Simulation summary

crystal; space group; system; experiment; method; volume [Å³ per atom]
Ga7P5As2; No. 160; +3% biaxial strain in the (10-10) plane; -; PBE; 22.6
zinc-blende GaP; F-43m; -; volume 20.24 Å³/atom (diffraction); PBEsol+D3(BJ); 19.6
lanthanum lutetium oxide; No. 167; -; -; SevenNet-0+D3(BJ) (machine-learned potential); 14.5
niobium(III) nitride; No. 225; -; volume 10.50 Å³/atom (diffraction); SCAN; 10.7
Mg3ZnO4; No. 166; -2.25% biaxial strain in the (10-10) plane; -; optB88-vdW; 9.4
CuBiO2; No. 99; -; -; PBE+D3(BJ); 14.2
Cu3In2GaO6; No. 12; -; -; PBEsol; 12.6
TiW; No. 11; -; -; rev-vdW-DF2; 16.0
CsCoB3F12; No. 8; -; -; PBE+U; 15.4
NaBiZr2O6; No. 123; -; -; PBE; 14.2
BaSrF2Cl2; No. 166; -; -; PET-MAD-S 1.6 (machine-learned potential); 25.6
GeSi3; No. 42; -1% biaxial strain in the (100) plane; -; PBE; 22.2
Cs3KRb2Cl3Br3; No. 35; -; -; PBE; 36.5
NaBi2; No. 227; -; -; TPSS; 34.6
RbZn2BO3F2; No. 155; -; -; r2SCAN; 16.1
HfMoN2; No. 123; -; -; PBEsol; 10.6
ScGaN2; P3m1; -; -; PET-OMAD-S+D3(BJ) (machine-learned potential); 12.5
CsPt2Se3; No. 166; +2% biaxial strain in the (10-10) plane; -; PET-OMat-S (machine-learned potential); 30.8
PdCd7; No. 25; -; -; PET-OMAD-S (machine-learned potential); 19.3
nickel disilicide; No. 225; -; volume 13.17 Å³/atom (diffraction); PBEsol; 13.1
wurtzite MgO; P63mc; at 1.5 GPa; MgO (Fm-3m) at ambient pressure: volume 9.34 Å³/atom (diffraction); PBEsol; 10.9
W2S3Se; P-6m2; -; -; rev-vdW-DF2; 18.6
KBa4Sb3O; No. 140; -1% uniaxial strain along [001]; -; MACE-MPA-0 (machine-learned potential); 36.3
Cu2PbO2; No. 15; -; volume 15.08 Å³/atom (diffraction); WC; 14.5